Simulation summary

We ran r2SCAN+U on Ac2NiMnO6 (I4/m) and found that its μ_0M is 0.48 T and its energy of the lowest non-ferromagnetic order relative to the ferromagnetic state is 42.2 meV per magnetic atom. When Ba2CrTaO6 (Fm-3m) is calculated with r2SCAN+U, the μ_0M is 0.00 T and the energy of the lowest non-ferromagnetic order relative to the ferromagnetic state is -17.3 meV per magnetic atom. We ran r2SCAN+U on K₅Co₃O₈ (#82) (remark: the magnetic order is undecided) and found that its μ_0M is 0.25 T and its energy of the lowest non-ferromagnetic order relative to the ferromagnetic state is -206 meV per magnetic atom. When Ca3Co2O6 (Ca3Co2O6-type chain structure, R-3c) is measured, the saturation moment per atom is 0.4364 μB (magnetization). We ran r2SCAN+U on Ca₃Co₂O₆ (#15) and found that its μ_0M is 0.00 T and its energy of the lowest non-ferromagnetic order relative to the ferromagnetic state is -1 meV per magnetic atom. When KNiRuO₄ (#2) is calculated with r2SCAN+U (remark: the magnetic order is undecided), the μ_0M is 0.12 T and the energy of the lowest non-ferromagnetic order relative to the ferromagnetic state is -94 meV per magnetic atom. We ran r2SCAN meta-GGA on Tl₂ReI₆ (#225) and found that its μ_0M is 0.00 T. We ran r2SCANh on BaSrTiTcO₆ (#216) and found that its μ_0M is 0.00 T. We ran r2SCAN+U on Ra₂NbWO₆ (#225) and found that its μ_0M is 0.00 T. When CoMnF₄ (#10) is calculated with r2SCAN+U, the μ_0M is 0.79 T and the energy of the lowest non-ferromagnetic order relative to the ferromagnetic state is -16 meV per magnetic atom. We ran r2SCAN+rVV10 on nickel(II) perrhenate (NiRe₂O₈) (#164) (remark: the magnetic order is undecided) and found that its μ_0M is 0.14 T and its energy of the lowest non-ferromagnetic order relative to the ferromagnetic state is 0.0 meV per magnetic atom. We ran r2SCAN meta-GGA on Co9P (C2/m) and found that its μ_0M is 1.60 T and its energy of the lowest non-ferromagnetic order relative to the ferromagnetic state is 16.9 meV per magnetic atom. When Cs₂AuCrCl₆ (#225) is calculated with r2SCAN+U+rVV10, the μ_0M is 0.00 T. We ran r2SCAN+U on lithium manganese(III,IV) oxide (LiMn₂O₄) (#10) and found that its μ_0M is 0.00 T and its energy of the lowest non-ferromagnetic order relative to the ferromagnetic state is -4 meV per magnetic atom. When Na5Co7F24 (P-1) is calculated with r2SCAN+U, the μ_0M is 0.05 T and the energy of the lowest non-ferromagnetic order relative to the ferromagnetic state is -55 meV per magnetic atom. We ran r2SCAN meta-GGA on Pb₂CrTaO₆ (#225) and found that its μ_0M is 0.00 T. We ran r2SCAN+U on MnPdF₄ (#65) and found that its μ_0M is 0.43 T and its energy of the lowest non-ferromagnetic order relative to the ferromagnetic state is 34 meV per magnetic atom. Experimentally, Fe3O4 (magnetite, Fd-3m) has a saturation magnetisation of 0.6 T (saturation). We ran r2SCAN+U on Fe3O4 (Imma) and found that its μ_0M is 0.62 T. When cubic double perovskite Cs₂AgFeBr₆ is calculated with r2SCAN+rVV10, the μ_0M is 0.00 T. When Ni₉O₈F₂ (#166) is calculated with r2SCAN+U, the μ_0M is 0.00 T. When Cs₂NaAgCl₆ (#225) is calculated with r2SCAN meta-GGA, the μ_0M is 0.00 T.